First-principles data

* Mn2FeGa (space group Imm2): r²SCAN magnetization M 0.00 μB/atom [measured: Mn2FeGa (tetragonal Heusler (D0_22-type), I4/mmm): saturation moment per atom = 0.1775 μB (5 K, magnetometry)]
* Mn3AlAs3 (space group I-4m2): r2SCAN+rVV10 volume per atom 18.6 Å3/atom
* IrN2O7 (space group Cm): r2SCAN+rVV10 volume per atom 14.3 Å3/atom
* CaSi2Sb (space group #4): r²SCAN formation energy from the elements -0.48 eV per atom
* SO2 (space group Aea2): r2SCAN+U+rVV10 calculated Eg (direct) 3.57 eV
* Rb2K4CdP2Te (space group #166): r²SCAN volume per atom 40.6 Å3/atom
* Gd3Ni2Pb (space group #63): r²SCAN D_calc 9.23 g/cc, E_hull (compound itself excluded from the hull) 71 meV/atom, cohesive energy per atom 4.45 eV per atom, density of states at the Fermi energy 0.49 per eV per atom
* ScPS4 (space group #14): r2SCAN+rVV10 formation energy from the elements -1.07 eV per atom
* Rb4Ba6Ni5Ir5O30 (space group R-3m), (0001) surface: r²SCAN specific surface energy 0.82 J/m²
* CaGeO3 perovskite (space group #62): TASK excess of the minimum direct energy gap over Eg (DFT, TASK functional) 0.07 eV
* MgTe (space group #160): r2SCAN+rVV10 volume per atom 28.8 Å3/atom [measured: MgTe (P63mc): volume = 33.00 Å³/atom (diffraction)]
* TaOsAs (space group #216): r²SCAN formation energy from the elements -0.36 eV per atom
* TaCoAs2 (space group #194), (10-11) surface, NSP calculation: r²SCAN workfunction 4.45 eV
* Co2NiSi (space group I-4m2), double counting: fixed, bands: r2scan, kelvin: 600: r2SCAN+DMFT at 600 K with a fixed double counting DMFT magnetic-ion character of the band-edge states (lesser of the two edge values, 0 if there is no gap or a broad band defines it) 0.00 %
* Sb4As2Te3 (space group P3m1): r2SCAN+rVV10 formation energy from the elements -0.05 eV per atom
* Li6SrLa4V8O24 (space group #3), (1 0 1) surface: r²SCAN specific surface energy 1.23 J/m²
* FeOBr (space group #59): r2SCAN+U+rVV10 formation energy from the elements -1.23 eV per atom
* Mg2Au (space group #62), NSP calculation: r²SCAN calculated VBM–CBM gap 0.00 eV
* Ni3VO5 (space group #194): r2SCAN+U D_calc 5.84 g/cc, E_hull (compound itself excluded from the hull) 150 meV/atom, density of states at the Fermi energy 0.10 per eV per atom
* Ta7Si (space group #229): r²SCAN calculated VBM–CBM gap 0.00 eV
* Co2Ni3In (space group #156): r²SCAN formation energy from the elements 0.01 eV per atom
* NiIn2Te4 (space group #166): r2SCAN+rVV10 shear elastic modulus 16 GPa, elastic modulus (E) 41 GPa
* Ta5Ge (space group #115): r²SCAN D_calc 15.46 g/cc, E_hull (compound itself excluded from the hull) 73 meV/atom, cohesive energy per atom 7.43 eV per atom, density of states at the Fermi energy 0.85 per eV per atom
* Y5B2 (space group Pmm2): r²SCAN D_calc 4.40 g/cc, E_hull (compound itself excluded from the hull) 49 meV/atom, cohesive energy per atom 4.93 eV per atom, density of states at the Fermi energy 0.67 per eV per atom
* Au2WSiTe5 (space group #2): r2SCAN+rVV10 volume per atom 26.8 Å3/atom
* SrAu4S3 (space group #12): r²SCAN volume per atom 25.1 Å3/atom
* MnNi2 (space group I4/mmm): r²SCAN D_calc 8.43 g/cc, E_hull (compound itself excluded from the hull) 110 meV/atom, cohesive energy per atom 4.30 eV per atom, density of states at the Fermi energy 0.82 per eV per atom
* WB6 (space group P-1): r²SCAN formation energy from the elements -0.11 eV per atom
* Ba2ScCrN4 (space group #2): r²SCAN volume per atom 17.2 Å3/atom
* InGa2AlO6 (space group #10): r²SCAN D_calc 5.66 g/cc, E_hull (compound itself excluded from the hull) 26 meV/atom, cohesive energy per atom 5.18 eV per atom
* cubic Y2O3 (space group Ia-3): r²SCAN bulk modulus K 149 GPa [measured: bulk modulus = 145 GPa]
* Zn2MoO5 (space group #19): r²SCAN D_calc 4.66 g/cc, E_hull (compound itself excluded from the hull) 32 meV/atom, cohesive energy per atom 4.71 eV per atom